| Formula | Space group | Theory | Static ε_r | measured |
|---|---|---|---|---|
| BaVO3Cl | Pnma | r2SCAN meta-GGA | 12.7 | - |
| Cs2Al2As2O7 | Imm2 | r2SCAN meta-GGA | 6.7 | - |
| CaV2O6 | C2/m | r2SCAN meta-GGA | 11.3 | static permittivity 10.2 (powder, microwave dielectric measurement) |
| C4H20MnN2O10S2 | P-1 | r2SCAN+U+rVV10 and HSE06 | 5.4 | - |
| Na2AgF4 | P21/c | r2SCAN and HSE06 | 5.4 | - |
| Sr2CaS3 | Immm | r2SCAN and r2SCAN+rVV10 | 10.8 | - |
| MoSeCl3 | C2/c | r2SCAN+U+rVV10 and HSE06 | 6.5 | - |
| Ba2BN2F | Pnma | r2SCAN meta-GGA | 12.9 | - |
| MgTi4(PO4)6 | R-3 | r2SCAN meta-GGA | 12.3 | - |
| Ag5CuF8 | I-4 | r2SCAN and HSE06 | 15.9 | - |
| Y3Si3O10F | P21/c | r2SCAN meta-GGA | 9.6 | - |
| KNd2CuS4 | Cmcm | r2SCAN meta-GGA | 14.9 | - |
| AgNi2RuO6 | R3 | r2SCAN+U and HSE06 | 27.7 | - |
| RuPSe | P21/c | r2SCAN meta-GGA | 26.3 | - |
| BaNb2O3(PO4)2 | R-3c | r2SCAN meta-GGA | 25.5 | - |
| BaGaAsO | P63mc | r2SCAN meta-GGA | 13.6 | - |
| CuFeO(PO4) | Pnma | r2SCAN+U and HSE06 | 10.7 | - |
| Ag6NiF8 | R-3 | r2SCAN+U and HSE06 | 10.4 | - |
| Ca4Ta2O9 | P-3c1 | r2SCAN meta-GGA | 12.5 | Ca4Ta2O9 (phase not stated): static permittivity 22 (ceramic, microwave frequency) |
| CaBiRuO6 | P-31c | r2SCAN and HSE06 | 16.9 | - |
| orthorhombic Sr2Si | - | r2SCAN meta-GGA | 25.0 | - |
| CaBi2Te4 | R-3m | r2SCAN and r2SCAN+rVV10 | 36.7 | - |
| LiSr3Be3(BO3)3F4 | R3m | r2SCAN meta-GGA | 7.5 | - |
| MnSnRuO6 | P42nm | PBEsol+U | 18.2 | - |